DFT results

BaCaZr2O6 (space group Imm2, no. 44) (-2.25% axial strain in the [100] direction) was studied in rigid-ion Morse (force field), where its strain energy Es equals 5.067 meV/atom and its uniaxial stress (+ tensile, − compressive) equals -5.157 GPa.
dyscrasite (Ag3Sb) (space group Pmm2, no. 25) (+2% axial strain in the [001] direction) was studied in r²SCAN, where its lattice constant a equals 3.243 Å, its cell length b equals 4.674 Å, its length of lattice vector c equals 5.222 Å, its D_calc equals 9.343 g/cm^3, its mean distance to the closest neighbouring atom equals 2.920 Å and its minimum distance from Ag to its nearest neighbors equals 2.892 Å. As measured, Ag3Sb (Pmm2) has a = 2.979, b = 4.813, c = 5.215 Å (diffraction, on the paper's own axes). As measured, unstrained Ag3Sb (dyscrasite, Pmm2) has a density of 9.74 g/cm³.